DFT results

1. In₂O₇Si₂ (P2₁/c, No. 14): HSE06+BSE index of refraction at 589 nm (excitons included) 1.906
2. zinc-blende BP (F-43m), -2.4% biaxial strain in the (111) plane: G0W0+BSE index of refraction at 589 nm (excitons included) 3.208; vs experiment: unstrained BP (F-43m): refractive index = 3
3. NaCl-type OSr, -2.4% [111] uniaxial strain: HSE06+BSE index of refraction at 589 nm (excitons included) 2.078; vs experiment: unstrained OSr (Fm-3m): refractive index = 1.87 (at 589.3 nm, 293 K)
4. O₂RbSc (P6₃/mmc, No. 194), 6 GPa: G0W0+BSE index of refraction at 589 nm (excitons included) 2.026
5. MgZnO2 (P4/nmm): HSE06+BSE index of refraction at 589 nm (excitons included) 1.991
6. CN (Pnnm, No. 58), +0.5% [010] uniaxial strain: HSE06+BSE index of refraction at 589 nm (excitons included) 2.280; vs experiment: CN (Pbca): refractive index = 1.462 (film, at 670 nm, 100 K, two-laser interferometry)
7. Cl₃MgTl (Pm3̄m, No. 221): HSE06+BSE index of refraction at 589 nm (excitons included) 2.103
8. chalcopyrite AlCuS₂, ε_biax = +3% in the (110) plane: HSE06+BSE index of refraction at 589 nm (excitons included) 2.560; vs experiment: unstrained AlCuS2 (chalcopyrite, I-42d): refractive index = 2.4